First-principles data

At the vdW-DF2 level, Ba(IO₃)₂·H₂O [C2/c, No. 15] shows a lattice constant a of 13.575 Å, a length of lattice vector b of 8.234 Å, a c-axis length of 9.213 Å and a beta of 131.18 °. In the lab, Ba(IO3)2·H2O (C2/c) shows b = 7.981 Å (single crystal, 295 K, single-crystal X-ray diffraction, on the paper's own axes). According to r2SCAN+rVV10, B2 ScCu [Pm-3m, No. 221] has a lattice constant a of 3.225 Å. As measured, it has a = 3.257 Å (experimental lattice constant quoted from earlier work). At the LDA level, SrAl2O4 [P21] shows a lattice constant a of 5.114 Å, a length of lattice vector b of 8.673 Å, a c-axis length of 8.301 Å and a beta of 93.63 °. As measured, it has a = 8.447, b = 8.816, c = 5.163 Å (diffraction, on the paper's own axes). According to revPBE, MnGa₄ [Im-3m, No. 229] has a lattice constant a of 5.637 Å. Experimentally, it has a = 5.596 Å (cubic PtHg4 type, 300 K, powder X-ray diffraction).